According to AM05, AlC2N2Ti3 (P3m1) has an average volume per atom of 11 Å³/atom.
According to PET-OMAD-S (machine-learned potential), TaVC2 (tantalum vanadium carbide) (Pmmn) has a Hill shear modulus of 168.1 GPa, a Young's modulus E in the Hill approximation of 422.4 GPa, a ν_H of 0.257, a polycrystalline P-wave velocity of 6.929 km s⁻¹, a transverse elastic wave velocity in the polycrystal of 3.964 km s⁻¹ and a Debye temperature derived from elastic moduli of 610.0 K.
According to LDA, Br4Cl2InRbSn (C2) (-0.8% biaxial strain in the (001) plane) has an average volume per atom of 34 Å³/atom.
According to PBEsol, CaYPt2 (P4/mmm) (+1.5% uniaxial strain along [001]) has an average volume per atom of 21 Å³/atom.
At the PBEsol level, Cs3NaS (Pm-3m) (on the lattice of Cs3NaSe) (remark: without LO-TO splitting) shows a highest Γ-point phonon frequency of 94 cm⁻¹.
At the r²SCAN+D3(BJ)-ATM level, K2LiAlH6 (potassium lithium aluminum hydride) (Fm-3m) (+1.6% biaxial strain in the (001) plane, other dimensions held) shows a static dielectric constant κ of 9.
At the SOGGA11 level, C2SiZr (P3m1) (at 7.5 GPa) shows an average volume per atom of 13 Å³/atom.
According to PET-MAD-S 1.6 (machine-learned potential), Ti3TaAl2N2 (titanium tantalum aluminum nitride) (P3m1) has a bulk modulus B_0 of 148 GPa.
At the LDA level, AsGa3In2P4 (Imm2) shows a computed energy band gap of 0.5 eV.
In the lab, LiInS2 (Pna21) shows a highest zone-centre phonon of 400.4 cm⁻¹ (single crystal, polarized infrared reflectivity fit). At the PET-MAD-S 1.6+D3(BJ) (machine-learned potential) level, lithium thioindate (LiInS2) (P-4m2) (remark: without LO-TO splitting) shows a highest Γ-point phonon frequency of 390 cm⁻¹.
At the PBEsol level, the Ti-Pd-Sn compound TiPd2Sn (I4/mmm) shows an average volume per atom of 16 Å³/atom.
At the DD-RSH-CAM level, CdBe3S3Se (Pmm2) (+1.5% uniaxial strain along [100]) shows a computed minimum direct band gap of 4.157 eV.
At the PET-OMat-S (machine-learned potential) level, the Ta-Mo-W compound TaMoW6 (Cmmm) (remark: without LO-TO splitting) shows a highest Γ-point phonon frequency of 228 cm⁻¹.
At the r²SCAN level, C3GeSi3Sn (Pm) shows a length of lattice vector a of 5.663 Å, a cell length b of 3.351 Å, a c of 5.884 Å, a density of 4.635 g/cm³, an avg. NN distance r_NN of 1.978 Å and a cell angle beta (conventional cell) of 90.03 deg.
At the r²SCAN level, Sr3CaSn2O8 (strontium calcium tin oxide) (Pm) shows a formation energy per atom of -2.6 eV per atom.
At the r²SCAN level, As4BeCdSi2 (I-4) shows a length of lattice vector a of 5.599 Å, a c of 10.93 Å, a density of 4.626 g/cm³ and an avg. NN distance r_NN of 2.360 Å.